crystal & symmetry & system & functional & remark & result & measured \\
\hline
chalcopyrite ZnSiP2 & - & - & evGW@r2SCAN & - & computed widest gap near the Fermi level 2.140 eV; computed gap between filled and empty levels 2.140 eV & band gap = 2.13 eV (chalcopyrite, 300 K, pseudodirect, undoped) \\
Pd2Au3Cu & No. 12 & cobalt replacing palladium (Co_{Pd}) (site 1 of 3), 1 in every 12 substituted & vdW-DF-cx & doubtful & net spin moment of the cell 2.459 μB; largest spin moment on one atom 1.992 μB & - \\
RbLaS2(11-20) slab & No. 166 & t_film = 6.4 Å & r²SCAN & - & surface energy 0.7 J/m2 & - \\
TlFeBr4 & Pnna & - & HSE & not the ground state & volume 37 Å³/atom & volume = 33.91 Å³/atom (diffraction) \\
TiNiCu2(010) slab & No. 11 & t_film = 7.5 Å & HSE & - & work function 3.9 eV & - \\
In3GaAlSb5(100) slab & No. 44 & t_film = 6.8 Å & HSE & - & computed band gap 0.5 eV & - \\
Ni2Si & Fm-3m & (111) surface, 15.2 Å film & r2SCAN+rVV10 & - & density of states within about 0.2 eV of the Fermi level 0.594 states/eV per atom & - \\
MgAg2Sn & No. 123 & lead replacing tin (Pb_{Sn}), 1 in every 8 substituted & vdW-DF & doubtful: it includes the strain energy of another functional's geometry & substitution energy 0.3 eV & - \\
Zn8SSe7 & R3m & neutral Zn interstitial, 48-atom cell & HSE & - & computed widest gap near the Fermi level 1.473 eV; computed gap between filled and empty levels 0.963 eV & - \\
LaInPo2 & No. 38 & - & PET-MAD-S 1.6 (machine-learned potential) & - & lowest optical phonon at the zone centre (negative if imaginary) 14.03 cm⁻¹ & - \\
MnFe6Ga6 & No. 71 & neutral gallium vacancy (V_{Ga}) (6-fold site), simulation box of 26 atoms & GGA-PBEsol & - & mean outward shift of the defect site's first shell of neighbours -0.022 Å; largest shift of a host atom 1.253 Å & - \\
RbCdIrCl6(11-20) slab & No. 149 & t_film = 9.8 Å & HSE & - & mean distance to the nearest neighbour 2.439 Å; distance between the film's outermost nuclei 9.522 Å; shortest distance between two atoms 2.232 Å & - \\
HfSe2 & No. 166 & - & rev-vdW-DF2 & - & volume 26 Å³/atom & - \\
C40 TiSi2(11-20) slab & No. 180 & t_film = 6.2 Å & GGA-PBEsol & - & surface energy 2.1 J/m2 & - \\
YRhZn & - & (10-10) surface slab, thickness t ≈ 12 Å (ordered-cell indices) & HSE & - & work function 3.0 eV & - \\
CaAuGa & - & (100) film, about 8 Å thick (on the ordered crystal's own axes) & r²SCAN & - & density of states within about 0.2 eV of the Fermi level 0.587 states/eV per atom & - \\